Calculated properties

compound	symmetry	system	theory	remark	result	experiment
Si5Ge4Sn	R3m	-	PET-OMAD-S (machine-learned potential)	-	elastic constant C44 31.86 GPa; Poisson's ratio (Hill average) 0.278; Vickers hardness (empirical estimate) 5.639 GPa	-
LaFe₂Ge₂	I4/mmm	-	optB88-vdW	-	density of states within about 0.2 eV of the Fermi level 0.774 states/eV per atom	-
In₄Ga₂Se₅S	Cm	-	LDA	doubtful: the gap is so narrow that the bands may be inverted	electron effective mass 0.06 m_e	-
Cd2SSe	P3m1	(11-20) surface, 8.4 Å film	PBE+D3(BJ)	-	electron affinity 4.19 eV	-
Ni12AlGaSi2	I4/mmm	-	PW91	doubtful	density of states within about 0.4 eV of the Fermi level 0.708 states/eV per atom	-
MgHgI₄	P2₁/m	-	MS2	-	calculated smallest direct gap 1.911 eV	-
LaBiAl₂O₆	R3	-	r2SCAN	-	hole mass (harmonic mean over directions) 1.984 m_e	-
PbO-type FeTe	-	two-dimensional (2D) nanosheet, 3 layers thick	optB88-vdW	-	work function 4.37 eV	FeTe (P4/nmm): work function = 4.43 eV (film, 10 layers, (001) face, UPS)
CoNiAs₂	P3̄m1	(112̄0) surface plane, thickness t = 7.2 Å	PBEsol	-	density of states within about 0.2 eV of the Fermi level 0.629 states/eV per atom	-
PbSnSeS2	-	sheet	rev-vdW-DF2	-	mean distance to the nearest neighbour 2.679 Å; height between the outermost atoms 7.364 Å; lattice constant a 3.866 Å; lattice constant b 6.702 Å; mean distance from Se to its 3 nearest neighbours 2.755 Å; mean distance from S to its 3 nearest neighbours 2.667 Å	-
InGaSe₂	Cm	two-dimensional (2D) nanosheet, 2 layers thick	PBE+D3(BJ)	-	ionization potential 5.56 eV	-
BaAl₅O₉	P6₃/mmc	C incorporated on the O sublattice (site 1 of 3), 1 of 18 replaced	PBE	-	density of states within about 0.4 eV of the Fermi level 0.384 states/eV per atom	-
AgCuS	Pnma	Cl incorporated on the S sublattice, 1 of 8 replaced	PBEsol	-	calculated gap between filled and empty levels 0.000 eV	-
wurtzite CdSe	-	-	optB88-vdW	doubtful: it includes the strain energy of another functional's geometry	formation energy -0.57 eV/atom	formation enthalpy = -136.4 kJ/mol (α, 298.15 K, emf)
B20 PdAl	-	(001) surface plane, thickness t = 9.8 Å	SevenNet-l3i5 (machine-learned potential)	-	surface energy 1.28 J/m2	-
rhombohedral CsGeBr₃	R3m	Al incorporated on the Ge sublattice, 1 of 7 replaced	PET-OMAD-S (machine-learned potential)	-	substitution energy -1.05 eV	-
wurtzite InSb	P6₃mc	(112̄0) surface plane, thickness t = 4.7 Å	PBE+D3	-	calculated band gap 1.38 eV	bulk InSb (cubic, F-43m): band gap = 0.18 eV (300 K)
SrZrAg₂Ga₂	Imm2	-	PBE	-	lattice constant a 4.297 Å; lattice constant b 8.297 Å; lattice constant c 7.470 Å; density 6.659 g/cm³; mean distance to the nearest neighbour 2.772 Å; shortest distance between two atoms 2.651 Å	-
Cs₂Rb₂WSeO₆	P3	-	LDA	-	formation energy -1.86 eV/atom	-
Mg3Zn2O5	C2/m	(100) surface, 17.5 Å film	PBE+D3	-	electron affinity 3.97 eV	-
Ga₃BAs₄	P4̄3m	-	LDA	-	volume 19.8 Å³/atom	-
tetragonal YC2	I4/mmm	(100) surface, 5.4 Å film	PBEsol	-	density of states within about 0.2 eV of the Fermi level 0.351 states/eV per atom	-
BaSi	Cmcm	(001) surface, 16.4 Å film	PBEsol	-	work function 2.47 eV	-
wurtzite AlSb	P63mc	(11-20) surface, 8.7 Å film	rSCAN	-	ionization potential 5.35 eV	AlSb (phase not stated): ionisation energy = 5.22 eV (photothreshold)
zincblende CdO	-	(110) surface plane, thickness t = 7.2 Å	PBEsol	-	ionization potential 5.76 eV	-
Ga3Al5As4Sb4	P3m1	neutral Ga vacancy (site 3 of 3), 48-atom cell	PBEsol	doubtful: the moment doesn't fit the electron count, so bands are partly filled on this k-mesh	net spin moment of the cell 1.593 μB; largest spin moment on one atom 0.124 μB	-
InGaZnO₄	R3m	neutral Ga-site vacancy, vs. pure elements, 28 atoms/cell	LDA	doubtful: it includes the strain energy of another functional's geometry	formation energy 9.19 eV	-
Sn₃MoO₈	Immm	-	LDA	-	formation energy -1.94 eV/atom	-
ScYO₃	R3c	-	SevenNet-l3i5 (machine-learned potential)	-	formation energy -3.52 eV/atom	-
O'3-NaNiO2	C2/m	(100) surface, 5.0 Å film	LDA	-	magnetic moment 0.25 μB/atom	-
2H-GaS	-	two-dimensional (2D) nanosheet, 2 layers thick	HSE06@PBE	-	calculated band gap 2.82 eV	GaS (hexagonal layered, P63/mmc): optical gap = 3.02 eV (few layers, film, 2 layers, UV-visible absorption spectroscopy)
Mg₁₀InAs	Amm2	neutral antisite As on the Mg sublattice (site 3 of 7), 36 atoms/cell	PBEsol	-	mean outward shift of the defect site's first shell of neighbours -0.028 Å; largest shift of a host atom 0.397 Å	-